First-principles data

| Formula | Space group | System | Functional | Remark | Result | observed |
|---|---|---|---|---|---|---|
| ordered Hf0.5Ti0.5S2 | P2/m | at 4 GPa | HSE06 | doubtful: the step to a band edge, which was taken from another method's bands, may not hold here | calculated energy gap 0.26 eV | - |
| Na14MnFeO9 | P3 | - | r2SCAN | - | magnetization M 0.01 Bohr magnetons per atom | - |
| D022 VNi3 | I4/mmm | +0.5% uniaxial strain along [001] | PBEsol | - | cell volume per atom 10.8 Å3/atom | unstrained VNi3 (I4/mmm): volume = 11.14 Å³/atom (diffraction) |
| YSc2N3 | P-3m1 | -1% uniaxial strain along [0001] | PBE | without LO-TO splitting | highest Γ-point phonon frequency 607 1/cm | - |
| Li2SbNbO6 | P4/m | - | PBEsol | - | B_0 154 GPa | - |
| rock salt SnTe | Fm-3m | +2% biaxial strain in the (001) plane, other dimensions held | LAK | - | E(ε) − E(0) 9.217 meV atom⁻¹; ⟨σ_∥⟩ (tension positive) 1.828 GPa | - |
| ordered Sn0.5Ge0.5N | Ima2 | - | HSE06@PBE | - | calculated energy gap 1.20 eV | - |
| MoAl | Cmmm | - | RPBE | - | cell volume per atom 15.6 Å3/atom | - |
| ordered Mg0.4Zn0.6O | Imm2 | +3% biaxial strain in the (010) plane, other dimensions held | r2SCAN | - | average nearest-neighbor distance 2.005 Å; minimum first-shell coordination distance d_min of Mg 2.002 Å; longest Mg bond length in the first coordination shell 2.010 Å | - |
| hcp Ir | P63/mmc | -1.5% biaxial strain in the (11-20) plane | WC | doubtful | mean carrier speed at the Fermi energy 5.182 10⁵ m/s | - |
| PbGe2SiO8 | P2 | - | SCAN | - | calculated energy gap 1.21 eV | - |
| wurtzite HgTe | - | - | MACE-MPA-0 (machine-learned potential) | - | lowest zone-center optical phonon frequency (negative if imaginary) 24.06 1/cm | - |
| RuCoNiSi6 | I4mm | at 3 GPa | PBEsol | - | cell volume per atom 13.1 Å3/atom | - |
| Ga | Cmce | -4.5% biaxial strain in the (001) plane, other dimensions held | PBEsol | - | density of states N(E) averaged over approximately E_F ± 0.2 eV 0.178 states/eV per atom; E(ε) − E(0) 41.84 meV atom⁻¹; ⟨σ_∥⟩ (tension positive) -8.693 GPa | - |
| CdZrN2 | R-3m | - | PBE | - | cell parameter a 3.339 Å; c-axis lattice parameter 16.34 Å; mass per unit volume 7.314 g/cc; average nearest-neighbor distance 2.304 Å | - |
| RuNi | R-3m | - | PBEsol | - | density of states N(E) averaged over approximately E_F ± 0.2 eV 1.327 states/eV per atom; mean carrier speed at the Fermi energy 3.680 10⁵ m/s | - |
| CoZnO2 | Cm | - | PBE | - | magnetization M 0.75 Bohr magnetons per atom | - |
| La2Sc4InGaN8 | Cmmm | - | SevenNet-0 (machine-learned potential) | - | lowest zone-center optical phonon frequency (negative if imaginary) -102.8 1/cm | - |
| HfNbN2 | Pmmn | - | PW91 | - | density of states N(E) averaged over approximately E_F ± 0.4 eV 0.340 states/eV per atom | - |
| CdZnSSe | P3m1 | +2.4% biaxial strain in the (0001) plane | GW (G0W0 from PBEsol) | - | calculated energy gap 1.84 eV | Cd0.5Zn0.5S0.5Se0.5 (wurtzite, P63mc): band gap = 2.45 eV (film, 300 K, optical transmission) |
| Lu2CoIn3 | P63/mmc | -1.2% uniaxial strain along [0001] | PBEsol | - | cell parameter a 5.765 Å; c-axis lattice parameter 8.544 Å; mass per unit volume 10.18 g/cc; average nearest-neighbor distance 2.832 Å; minimum first-shell coordination distance d_min of In 2.696 Å; longest In bond length in the first coordination shell 3.327 Å | - |
| ordered Hf0.5Ti0.5O2 | R-3m | - | PBE | - | cell volume per atom 10.2 Å3/atom | - |
| Fe3PdNi2 | C2/m | +2% biaxial strain in the (001) plane, other dimensions held | EAM (force field) | - | E(ε) − E(0) 9.726 meV atom⁻¹; ⟨σ_∥⟩ (tension positive) 6.141 GPa | - |
| Si11GeN16 | P1 | +2% uniaxial strain along [001], other dimensions held | PBEsol | - | calculated energy gap 4.12 eV | - |